Computed values

formula & space group & case & method & remark & result & measured \\
\hline
SnInCu$_{4}$ & #216 & - & DFT (PBEsol) & - & formation energy per atom 0.00 eV/atom & - \\
Al$_{4}$IrCuTa$_{4}$ & #38 & - & DFT (r2SCAN) & without LO-TO splitting & highest-frequency Γ mode without LO–TO splitting 365 1/cm & - \\
Zr$_{2}$SSe$_{2}$Te & #8 & -0.5% uniaxial strain along [010] & r2SCAN+D3(BJ) & - & lowest ω$_{opt}$(Γ) (< 0 if imaginary) 64.38 1/cm & - \\
MnP-type NiSi & - & -3% uniaxial strain along [001], other dimensions held & PET-OMAD-S (machine-learned potential) & - & energy difference ΔE with respect to the unstrained lattice 7.492 meV/atom; axial stress under uniaxial loading (tensile positive) -6.886 GPa & - \\
Mo$_{5}$Ta$_{2}$ & #139 & - & DFT (PBEsol) & - & bulk elastic modulus 260 GPa & - \\
Ca$_{2}$SrS$_{3}$ & #164 & - & optB88-vdW & - & volume 24.6 A^3/atom & - \\
In$_{4}$S$_{2}$Te$_{3}$Se & #1 & - & DFT (PBEsol) & - & reciprocal of the direction-averaged inverse hole effective mass 0.230 m_0; frequency of the highest optical mode at Γ in the computed cell 324.1 1/cm; E$_{mix}$ (ref. In$_{2}$STe$_{2}$ and In$_{2}$SSe$_{2}$, both Imm2) 4.063 meV/atom & - \\
AlHCl & I4/mmm & on the lattice of InHCl & DD-r2SCANH & - & computed band gap E$_{g}$ 4.15 eV & - \\
PtRhTi$_{2}$Ge$_{2}$ & #187 & - & DFT (PBEsol) & - & lowest ω$_{opt}$(Γ) (< 0 if imaginary) 78.15 1/cm & - \\
Sc2Ga2InN5 & Immm & - & DFT (r2SCAN) & - & formation energy per atom -0.86 eV/atom & - \\
tetragonal AgCuIn$_2$Te$_4$ & #82 & external pressure of 2 GPa & hybrid DFT (HSE06) & - & computed band gap E$_{g}$ 1.10 eV & - \\
Ti$_{2}$MgSrN$_{4}$ & #99 & - & DSH & - & computed minimum direct band gap 2.235 eV & - \\
Pd$_{2}$Pt & #164 & - & OFR2 & - & volume 14.8 A^3/atom & - \\
In$_{3}$RuMg$_{2}$ & #166 & - & PBEsol+DMFT & - & largest persistent d-electron local moment in the paramagnet 0.126 μB; largest instantaneous d-shell magnetic moment 1.413 μB; quasiparticle mass renormalization 1.119 & - \\
PdZr & #63 & - & hybrid DFT (HSE06) & - & density of states N(E) averaged over approximately E$_{F}$ ± 0.2 eV 0.409 states/eV per atom; Fermi-surface average of v$_{F}$ 4.411 10⁵ m/s & - \\
ZrHf$_{3}$Ba$_{4}$O$_{12}$ & #123 & - & DFT (PBEsol) & - & low-frequency dielectric constant 57.2 & - \\
AgSr$_{2}$O$_{2}$Cl & #166 & - & PET-MAD-S 1.6 (machine-learned potential) & - & volume 22.2 A^3/atom & - \\
MoTi$_{4}$ZrN$_{6}$ & #156 & - & DFT (PBEsol) & - & lowest ω$_{opt}$(Γ) (< 0 if imaginary) 105.3 1/cm & - \\
AlGaScN$_{3}$ & #44 & -0.75% uniaxial strain along [010] & DFT (PBEsol) & - & volume 9.7 A^3/atom & - \\
Al$_{2}$GaIn$_{2}$As$_{5}$ & #44 & - & DFT (LDA) & - & formation energy per atom -0.34 eV/atom & - \\
AlTaIn$_{2}$B$_{8}$ & #191 & - & MS0 & - & computed band gap E$_{g}$ 0.00 eV & - \\
Pd$_{2}$ZrO$_{6}$ & #162 & +0.5% uniaxial strain along [1-100] & DFT (PBEsol) & without LO-TO splitting & highest-frequency Γ mode without LO–TO splitting 715 1/cm & - \\
WMoS4 & P-6m2 & +4.5% biaxial strain in the (0001) plane & PBEsol on HSE06 bands with spin–orbit coupling & - & directionally averaged electron mobility at room temperature 329.6 cm2/V·s; 300 K electron mobility averaged within the strain plane 494.5 cm2/V·s; electron mobility perpendicular to the strained plane at room temperature 0.003 cm2/V·s; directionally averaged hole mobility at room temperature 1225 cm2/V·s; average hole drift mobility in the plane of strain at room temperature 1594 cm2/V·s; out-of-plane hole mobility at room temperature (normal to the strain plane) 487.7 cm2/V·s & - \\
ordered ZnS$_{0.25}$Te$_{0.75}$ & #156 & - & DFT (PBEsol) & - & Debye temperature from elastic constants 238.5 K & - \\
ordered Si$_{0.25}$Ge$_{0.75}$O$_{2}$ & #3 & - & HSE06+BSE & - & 589 nm refractive index with excitonic contributions included 1.950 & - \\
Li2O & Fm-3m & -0.5% uniaxial strain along [001] & PET-MAD-S 1.6 (machine-learned potential) & - & volume 7.9 A^3/atom & unstrained Li2O (Fm-3m): volume 8.22 Å³/atom (diffraction) \\
AsAlNP & #17 & - & r2SCAN+rVV10 & - & density of states N(E) averaged over approximately E$_{F}$ ± 0.2 eV 0.089 states/eV per atom & - \\
VWTi2Si4 & Pmm2 & - & DFT (PBEsol) & - & formation energy per atom -0.42 eV/atom & - \\
cubic Na3Sb & Fm-3m & -1% uniaxial strain along [001] & MACE-MPA-0 (machine-learned potential) & - & energy difference ΔE with respect to the unstrained lattice 0.040 meV/atom; axial stress under uniaxial loading (tensile positive) -0.049 GPa & - \\
InGaAlAs3 & P3m1 & +3% uniaxial strain along [0001] & PBEsol+D3(BJ) & - & volume 24.3 A^3/atom & - \\
ordered Mg$_{0.8}$Zn$_{0.2}$O & #12 & - & DFT (PBEsol) & - & volume 9.4 A^3/atom & - \\
Al$_{2}$NiAuTi$_{2}$ & #187 & - & DFT (PBEsol) & - & formation energy per atom -0.50 eV/atom & - \\